Computed values

| formula | space group | case | theory | remark | result | measured |
|---|---|---|---|---|---|---|
| rhombohedral double perovskite Ba2BiSbO6 | - | biaxial ε∥ = +1.6%, (10-10) plane | WC | - | lowest optical phonon at the zone centre (negative if imaginary) 52.43 cm⁻¹ | - |
| InGaO3 | Cm, No. 8 | uniaxial ε_[010] = -3.6%, ε⊥ = 0 | r²SCAN | - | mean electron mass 0.22 electron masses | - |
| TaWSSe3 | P3m1 | -3.6% biaxial strain in the (11-20) plane, other dimensions held | rev-vdW-DF2 | - | density of states within about 0.2 eV of the Fermi level 0.424 states/eV per atom; energy relative to the unstrained cell 23.88 meV/atom; mean in-plane stress, positive in tension -5.577 GPa | - |
| SbGaP2 | P3m1, No. 156 | - | GGA-PBE | - | calculated band gap 0.00 eV | - |
| ordered Hf0.5Zr0.5O2 | P2_1, No. 4 | - | GGA-PBE | - | calculated band gap 3.82 eV | - |
| Fe3TeO6 | R3, No. 146 | - | SevenNet-l3i5 (machine-learned potential) | - | bulk modulus 88 GPa | - |
| SrTi2ZrO6 | P4/mmm, No. 123 | under an applied pressure of 8 GPa | GGA-PBEsol | - | density of states within about 0.2 eV of the Fermi level 0.455 states/eV per atom | - |
| Cd3ZnTe4 | Cmmm | - | GGA-PBEsol | - | energy of formation -0.22 eV per atom | - |
| ScNbPSe2 | R3m | on the lattice of ScNbPTe2 | PBE+D3(BJ) | - | mean distance to the nearest neighbour 2.598 Å; mean distance from the Se site to its 3 nearest neighbours 2.638 Å | - |
| NiAs-type MoN | P63/mmc | +2.25% uniaxial strain along [0001] | GGA-PBE | - | volume 10.2 Å³ per atom | unstrained MoN (P63mc): volume = 10.01 Å³/atom (diffraction) |
| ordered Hf0.2Ti0.8Se2 | P-3m1, No. 164 | biaxial ε∥ = -3.6%, (0001) plane | optB88-vdW | - | calculated band gap 0.00 eV | - |
| CuPt-ordered InAlP2 | R3m | -1.5% biaxial strain in the (0001) plane | GGA-PBE | - | lowest optical phonon at the zone centre (negative if imaginary) 76.72 cm⁻¹ | - |
| MoOS | F-43m | +3.6% shear strain between [001] and [110] | PBE0@PBE | - | calculated band gap 2.64 eV | - |
| SiGe3O8 | Pmm2 | - | RPBE | - | energy of formation -1.60 eV per atom | - |
| PbSe (lead(II) selenide) | - | sheet, biaxial strain ε∥ = -1.2% | GGA-PBE | - | mean distance to the nearest neighbour 2.833 Å; height between the outermost atoms 2.884 Å; shortest distance from Se to its first shell of neighbours 2.833 Å; longest distance from Se to its first shell of neighbours 3.076 Å | - |
| InGaAl4N6 | P3m1, No. 156 | - | MACE-MPA-0+D3(BJ) (machine-learned potential) | - | bulk modulus 171 GPa | - |
| Ba2InNbO6 (barium indium niobate) | P4/mmm, No. 123 | - | PBE0+D3(BJ)-ATM | - | calculated smallest direct gap 3.484 eV | - |
| Pt (platinum) | - | under an applied pressure of 15 GPa | rSCAN | - | volume 14.6 Å³ per atom | Pt (Fm-3m) at ambient pressure: volume = 15.08 Å³/atom (diffraction) |
| Ca2SiO4 | P-3m1 | - | MACE-MPA-0 (machine-learned potential) | - | energy relative to the Pnma structure 139.3 meV/atom | - |
| CuNi3 | Pm-3m, No. 221 | - | GGA-PBE | - | largest spin moment on one atom 0.523 μB | - |
| CoO (cobalt monoxide) | P4_2/mmc, No. 131 | - | PET-OMat-S (machine-learned potential) | doubtful: it relaxed to a cell whose proportions differ from the given one's by over 8% | volume 11.9 Å³ per atom | CoO (Fm-3m): volume = 9.68 Å³/atom (diffraction) |
| BiSbSeTe2 | - | sheet, +3.2% uniaxial strain in its plane, at right angles to a shortest lattice vector | r²SCAN | doubtful | electron affinity 4.78 eV | - |
| SrZn2As2 | P-3m1, No. 164 | - | SCAN | - | calculated band gap 0.55 eV | - |
| ordered ZnSe0.875Te0.125 | R3m, No. 160 | - | Stillinger-Weber (force field) | - | shear modulus (Hill average) 30.33 GPa; Young's modulus (Hill average) 79.71 GPa; elastic constant C11 129.1 GPa; elastic constant C12 57.55 GPa; elastic constant C13 43.95 GPa; elastic constant C33 101.5 GPa | - |
| WCrGe2Si2 | Amm2 | +1% biaxial strain in the (100) plane | GGA-PBE | doubtful | density of states within about 0.2 eV of the Fermi level 0.191 states/eV per atom | - |
| ZnGeTi2O6 | R3, No. 146 | biaxial ε∥ = -3%, (0001) plane | r²SCAN | doubtful | energy relative to the unstrained cell 13.59 meV/atom | - |
| half-Heusler NbFeBi | F-43m, No. 216 | - | BLYP | - | mean electron mass 0.35 electron masses | - |
| Al2PAs | P-4m2 | +1.8% shear strain between [100] and [001] | GGA-PBE | - | static permittivity 11.0 | - |
| 2H-CuGaO2 | P63/mmc | -1.5% biaxial strain in the (0001) plane, other dimensions held | SCAN | - | calculated band gap 1.14 eV | CuGaO2 (Pna21): optical gap = 1.47 eV (at an unstated temperature, by diffuse reflectance, on a powder) |
| Ga3Pb2S2 | R-3m, No. 166 | - | LDA | without LO-TO splitting | top optical phonon 207 cm⁻¹ | - |
| TiAlAs2 | P-4m2, No. 115 | - | SevenNet-l3i5 (machine-learned potential) | - | shear modulus (Hill average) 13.02 GPa; Young's modulus (Hill average) 36.74 GPa; elastic constant C11 82.91 GPa; elastic constant C12 51.21 GPa; elastic constant C13 66.13 GPa; elastic constant C33 99.71 GPa | - |
| Si2CGe | R3m, No. 160 | +0.5% uniaxial deformation along [0001] | GGA-PBE | - | calculated band gap 0.00 eV | - |